* (01-12)-oriented AlCo2 surface in P-3m1, trigonal: r2SCAN meta-GGA surface energy 2.22 J/m²
* tetradymite-type Bi2Se2Te: r2SCAN+rVV10 computed band gap 0.99 eV [expt.: Bi2Se2Te (alloy, R-3m): band gap 0.25 eV (ARPES at 10-80 K)]